When SrPtNi in Imma is calculated with GGA-PBEsol (remark: without LO-TO splitting), the highest optical phonon frequency at Γ is 206 cm⁻¹.

When rhombohedral Zr₂Ti₃Ir in R3̄m is calculated with HISS (remark: without LO-TO splitting), the highest optical phonon frequency at Γ is 348 cm⁻¹.

When trigonal Be₃Hg₂ZnSe₆ in P3m1 (at the lattice parameters of Be₃Hg₂ZnS₆) is calculated with GGA-PBEsol (remark: without LO-TO splitting), the highest optical phonon frequency at Γ is 638 cm⁻¹.

We ran r²SCAN on rhombohedral NiAu₂In₄ in R3̄m (remark: without LO-TO splitting) and found that its highest optical phonon frequency at Γ is 219 cm⁻¹.

We ran GGA-PBEsol on CsRb2BiF6 in R3 (+1% biaxial strain in the (0001) plane) (remark: without LO-TO splitting) and found that its highest optical phonon frequency at Γ is 413 cm⁻¹.

We ran MACE-MPA-0 (machine-learned potential) on trigonal Tl₃ClBr₂ in P3̄m1 (remark: without LO-TO splitting) and found that its highest optical phonon frequency at Γ is 167 cm⁻¹.

When BaAg2AlSn in Imm2 is calculated with PET-OMat-S (machine-learned potential) (remark: without LO-TO splitting), the highest optical phonon frequency at Γ is 250 cm⁻¹.

We ran SevenNet-0 (machine-learned potential) on tetragonal NbRh₃In₂ in P4/mmm (remark: doubtful: it relaxed to a cell whose proportions differ from the given one's by over 8%; without LO-TO splitting) and found that its highest optical phonon frequency at Γ is 177 cm⁻¹.

We ran r²SCAN on tetragonal NaP₃ in I4/mcm (remark: without LO-TO splitting) and found that its highest optical phonon frequency at Γ is 799 cm⁻¹.

In the lab, PbO2 (P42/mnm) at ambient pressure shows a highest zone-centre phonon of 653 cm⁻¹ (Raman). When PbO2 in Pnnm (at 3 GPa) is calculated with r²SCAN (remark: without LO-TO splitting), the highest optical phonon frequency at Γ is 659 cm⁻¹.

When Sr2Ru4Si2AsP in Amm2 (-3% uniaxial strain along [010]) is calculated with r²SCAN (remark: without LO-TO splitting), the highest optical phonon frequency at Γ is 411 cm⁻¹.

When TaN in P-62m is calculated with HSE (remark: without LO-TO splitting), the highest optical phonon frequency at Γ is 713 cm⁻¹.

When triclinic CsRbHOCl in P1 (-0.75% equibiaxial strain in (001)) is calculated with r²SCAN (remark: without LO-TO splitting), the highest optical phonon frequency at Γ is 3776 cm⁻¹.

We ran GGA-PBEsol on trigonal Al₃BN₂P₂ in P3m1 (remark: without LO-TO splitting) and found that its highest optical phonon frequency at Γ is 865 cm⁻¹.

When trigonal LiSrZnF₆ in P312 is calculated with WC (remark: without LO-TO splitting), the highest optical phonon frequency at Γ is 439 cm⁻¹.

When monoclinic Li₂In₂Se₃Te in C2 is calculated with PET-MAD-S 1.6 (machine-learned potential) (remark: without LO-TO splitting), the highest optical phonon frequency at Γ is 339 cm⁻¹.

When trigonal NbVW in P3̄m1 (+1.8% [0001]/[11̄00] shear strain) is calculated with SevenNet-0 (machine-learned potential) (remark: without LO-TO splitting), the highest optical phonon frequency at Γ is 217 cm⁻¹.

We ran HSE on rhombohedral Mg₃Hf₂ in R3̄m (remark: without LO-TO splitting) and found that its highest optical phonon frequency at Γ is 242 cm⁻¹.

Experiment gives CuAlS2 (I-42d) a highest zone-centre phonon of 446 cm⁻¹ (single crystal, 300 K, Raman scattering). When monoclinic CuAlS₂ in C2 is calculated with PET-OMAD-S (machine-learned potential) (remark: without LO-TO splitting), the highest optical phonon frequency at Γ is 462 cm⁻¹.

When Cu2GaScTe4 in I-4 is calculated with MACE-MPA-0 (machine-learned potential) (remark: without LO-TO splitting), the highest optical phonon frequency at Γ is 217 cm⁻¹.

When rhombohedral Ge₅SiC₂ in R3m is calculated with r²SCAN (remark: without LO-TO splitting), the highest optical phonon frequency at Γ is 678 cm⁻¹.

When Sr2Cu in Pnnm (on the lattice of Sr2Au) is calculated with MACE-MPA-0 (machine-learned potential) (remark: without LO-TO splitting), the highest optical phonon frequency at Γ is 126 cm⁻¹.

We ran rVV10 on rhombohedral ZrSe₂ in R3̄m (remark: without LO-TO splitting) and found that its highest optical phonon frequency at Γ is 246 cm⁻¹.

In experiments on FeO (rock salt, Fm-3m), the highest zone-centre phonon is 320 cm⁻¹ (inelastic neutron scattering). When tetragonal FeO in P4₂/mmc is calculated with CHGNet 0.3.0 (machine-learned potential) (remark: not the ground state; without LO-TO splitting), the highest optical phonon frequency at Γ is 508 cm⁻¹.